Computed values

According to PBEsol, Al<sub>3</sub>As<sub>2</sub>Sb (Pmn2<sub>1</sub>) has a volume of 24.8 Å³ per atom.
In the lab, NaLiTe (Pnma) shows a volume of 25.07 Å³/atom (diffraction). At the N12 level, NaLiTe (P-62m) shows a volume of 24.1 Å³ per atom.
At the LDA level, La2ScGe2 (Immm) shows a volume of 25.0 Å³ per atom.
At the r²SCAN+D4 level, AgGa<sub>4</sub>InSSe<sub>4</sub>Te<sub>3</sub> (Cm) shows a volume of 27.2 Å³ per atom.
At the MACE-MPA-0+D3(BJ) (machine-learned potential) level, InS<sub>4</sub>Sb (P2/m) (uniaxial strain ∥ [010]: -0.5%) (remark: doubtful: it relaxed to a cell whose proportions differ from the given one's by over 8%) shows a volume of 21.7 Å³ per atom.
At the PBEsol level, CHf<sub>3</sub>Zr (Pm-3m) shows a volume of 18.5 Å³ per atom.
According to PET-OMat-S (machine-learned potential), Mg3Cd2ZnSe6 (P-4m2) has a volume of 27.3 Å³ per atom.
When In (I4/mmm) is measured, the volume is 25.49 Å³/atom (diffraction). According to r²SCAN, In (I4/mmm) has a volume of 26.2 Å³ per atom.